According to r2SCAN+rVV10, YCl3·6H2O in P2/c has a first-order pressure coefficient of the electronic gap of 135 meV/GPa, a computed band-gap deformation potential dE_g/d ln V of -3.66 eV, a computed change in the smallest direct energy gap per unit volumetric strain of -3.95 eV and a hydrostatic bulk modulus of 27.2 GPa.
At the r2SCAN level, BBaLiO3 in P2_1/c shows a first-order pressure coefficient of the electronic gap of 35.1 meV/GPa, a computed band-gap deformation potential dE_g/d ln V of -2.42 eV, a computed change in the smallest direct energy gap per unit volumetric strain of -2.42 eV and a hydrostatic bulk modulus of 69.0 GPa.
According to r2SCAN+rVV10, C12H12NO2P in P2_1 has a first-order pressure coefficient of the electronic gap of -51.9 meV/GPa, a computed band-gap deformation potential dE_g/d ln V of 0.60 eV, a computed change in the smallest direct energy gap per unit volumetric strain of 0.42 eV and a hydrostatic bulk modulus of 11.6 GPa.
According to r2SCAN, Mg5O6Zn in C2/m has a first-order pressure coefficient of the electronic gap of 46.3 meV/GPa, a computed band-gap deformation potential dE_g/d ln V of -7.91 eV, a computed change in the smallest direct energy gap per unit volumetric strain of -8.24 eV and a hydrostatic bulk modulus of 171 GPa.
According to r2SCAN+U, YCr2MoO6 in R3 has a first-order pressure coefficient of the electronic gap of 21.8 meV/GPa, a computed band-gap deformation potential dE_g/d ln V of -3.91 eV, a computed change in the smallest direct energy gap per unit volumetric strain of -1.98 eV, a logarithmic volume derivative of the magnetic moment of 0.26 and a hydrostatic bulk modulus of 180 GPa.
According to r2SCAN, As2CuO7Sr in P2_1/c has a first-order pressure coefficient of the electronic gap of -4.5 meV/GPa, a computed band-gap deformation potential dE_g/d ln V of 0.28 eV, a computed change in the smallest direct energy gap per unit volumetric strain of 0.28 eV, a logarithmic volume derivative of the magnetic moment of -0.01 and a hydrostatic bulk modulus of 62.7 GPa.
According to r2SCAN, Ba2BiO6Sb in Pn-3 has a first-order pressure coefficient of the electronic gap of 14.0 meV/GPa, a computed band-gap deformation potential dE_g/d ln V of -1.88 eV and a hydrostatic bulk modulus of 134 GPa.
According to r2SCAN, B2Ba3O6 in Pnnm has a first-order pressure coefficient of the electronic gap of 46.3 meV/GPa, a computed band-gap deformation potential dE_g/d ln V of -3.22 eV, a computed change in the smallest direct energy gap per unit volumetric strain of -3.22 eV and a hydrostatic bulk modulus of 69.6 GPa.
At the r2SCAN level, AsLi in P2_1/c shows a first-order pressure coefficient of the electronic gap of -33.5 meV/GPa, a computed band-gap deformation potential dE_g/d ln V of 1.09 eV, a computed change in the smallest direct energy gap per unit volumetric strain of 1.03 eV and a hydrostatic bulk modulus of 32.5 GPa.
At the r2SCAN level, As2CaHfO8 in I-4m2 shows a first-order pressure coefficient of the electronic gap of 41.5 meV/GPa, a computed band-gap deformation potential dE_g/d ln V of -6.19 eV, a computed change in the smallest direct energy gap per unit volumetric strain of -6.01 eV and a hydrostatic bulk modulus of 149 GPa.
According to r2SCAN, Cu2C5NH4SCl in Pc has a first-order pressure coefficient of the electronic gap of 8.2 meV/GPa, a computed band-gap deformation potential dE_g/d ln V of -0.19 eV, a computed change in the smallest direct energy gap per unit volumetric strain of 0.55 eV and a hydrostatic bulk modulus of 22.6 GPa.
At the r2SCAN level, IrMgO6Rh2 in R3 shows a first-order pressure coefficient of the electronic gap of 1.5 meV/GPa, a computed band-gap deformation potential dE_g/d ln V of -0.32 eV, a computed change in the smallest direct energy gap per unit volumetric strain of -0.40 eV, a logarithmic volume derivative of the magnetic moment of 0.53 and a hydrostatic bulk modulus of 217 GPa.
At the r2SCAN level, EuH6IrRb in F-43m shows a first-order pressure coefficient of the electronic gap of -72.6 meV/GPa, a computed band-gap deformation potential dE_g/d ln V of 2.65 eV, a computed change in the smallest direct energy gap per unit volumetric strain of 2.63 eV, a logarithmic volume derivative of the magnetic moment of 0.01 and a hydrostatic bulk modulus of 36.5 GPa.
At the r2SCAN level, F6MgSr2 in P2_1/c shows a first-order pressure coefficient of the electronic gap of 148 meV/GPa, a computed band-gap deformation potential dE_g/d ln V of -5.98 eV, a computed change in the smallest direct energy gap per unit volumetric strain of -6.17 eV and a hydrostatic bulk modulus of 40.3 GPa.
According to r2SCAN, CuMgP in P4/nmm has a first-order pressure coefficient of the electronic gap of 4.4 meV/GPa, a computed band-gap deformation potential dE_g/d ln V of -0.44 eV, a computed change in the smallest direct energy gap per unit volumetric strain of -5.80 eV and a hydrostatic bulk modulus of 99.5 GPa.
According to r2SCAN+rVV10, CuC5NH5Cl3 in P-1 has a first-order pressure coefficient of the electronic gap of -23.1 meV/GPa, a computed band-gap deformation potential dE_g/d ln V of 0.47 eV, a computed change in the smallest direct energy gap per unit volumetric strain of 0.11 eV, a logarithmic volume derivative of the magnetic moment of 0.06 and a hydrostatic bulk modulus of 20.5 GPa.
At the r2SCAN level, Ca2Ga2O9Sn2 in Pbcn shows a first-order pressure coefficient of the electronic gap of 51.0 meV/GPa, a computed band-gap deformation potential dE_g/d ln V of -6.42 eV, a computed change in the smallest direct energy gap per unit volumetric strain of -6.42 eV and a hydrostatic bulk modulus of 126 GPa.
In the lab, GeO2 (P42/mnm) shows a bulk modulus of 259 GPa (single crystal, ultrasonics). At the r2SCAN level, GeO2 in C2221 shows a first-order pressure coefficient of the electronic gap of 53.4 meV/GPa, a computed band-gap deformation potential dE_g/d ln V of -1.20 eV, a computed change in the smallest direct energy gap per unit volumetric strain of -0.79 eV and a hydrostatic bulk modulus of 22.5 GPa.
At the r2SCAN level, IrK3LiO4 in C2/c shows a first-order pressure coefficient of the electronic gap of -13.5 meV/GPa, a computed band-gap deformation potential dE_g/d ln V of 0.58 eV, a computed change in the smallest direct energy gap per unit volumetric strain of 0.49 eV, a logarithmic volume derivative of the magnetic moment of 0.06 and a hydrostatic bulk modulus of 43.0 GPa.
According to r2SCAN+rVV10, C6H5BrN2O in P2_1/c has a first-order pressure coefficient of the electronic gap of -161 meV/GPa, a computed band-gap deformation potential dE_g/d ln V of 1.92 eV, a computed change in the smallest direct energy gap per unit volumetric strain of 1.92 eV and a hydrostatic bulk modulus of 11.9 GPa.
According to r2SCAN, CuO6PtW in Pc has a first-order pressure coefficient of the electronic gap of -12.7 meV/GPa, a computed band-gap deformation potential dE_g/d ln V of 2.60 eV, a computed change in the smallest direct energy gap per unit volumetric strain of 2.55 eV, a logarithmic volume derivative of the magnetic moment of -0.03 and a hydrostatic bulk modulus of 205 GPa.
According to r2SCAN, double perovskite Ba2MoO6Zn has a first-order pressure coefficient of the electronic gap of -10.6 meV/GPa, a computed band-gap deformation potential dE_g/d ln V of 1.49 eV, a computed change in the smallest direct energy gap per unit volumetric strain of -1.88 eV and a hydrostatic bulk modulus of 141 GPa.
At the r2SCAN level, CaO12Rh2Sr7 in R32 shows a first-order pressure coefficient of the electronic gap of -9.7 meV/GPa, a computed band-gap deformation potential dE_g/d ln V of 1.05 eV, a computed change in the smallest direct energy gap per unit volumetric strain of 0.94 eV, a logarithmic volume derivative of the magnetic moment of 0.13 and a hydrostatic bulk modulus of 108 GPa.
At the r2SCAN+rVV10 level, In2SnTe4 in P-42m shows a first-order pressure coefficient of the electronic gap of -181 meV/GPa, a computed band-gap deformation potential dE_g/d ln V of 3.79 eV, a computed change in the smallest direct energy gap per unit volumetric strain of 2.53 eV and a hydrostatic bulk modulus of 20.9 GPa.